First-principles data

Ti3SrBa2O9 (space group P4mm, tetragonal) | PW91 | V/N 13.0 Å^3/atom
AuPd (space group R-3m, rhombohedral), +0.75% biaxial strain in the (10-10) plane | EAM (force field) | V/N 15.9 Å^3/atom
ScCsNa2F6 (space group I4/m, tetragonal) | r2SCAN | V/N 18.5 Å^3/atom
bcc Cr | SevenNet-l3i5 (machine-learned potential) | V/N 11.6 Å^3/atom [experiment: volume = 11.99 Å³/atom (diffraction)]
In2Ga4N3As3 (space group P3m1) | PBE | V/N 17.7 Å^3/atom
MoBi2O6 (space group Cmce, orthorhombic) | PBEsol | V/N 13.2 Å^3/atom [experiment: MoBi2O6 (Pca21): volume = 13.59 Å³/atom (diffraction)]
W3Mo5 (space group C2), +2.4% biaxial strain in the (001) plane | PBEsol | V/N 15.9 Å^3/atom
ScLaO3 (space group P3m1, trigonal) | SevenNet-0 (machine-learned potential) | V/N 14.3 Å^3/atom [experiment: ScLaO3 (Pnma): volume = 13.31 Å³/atom (diffraction)]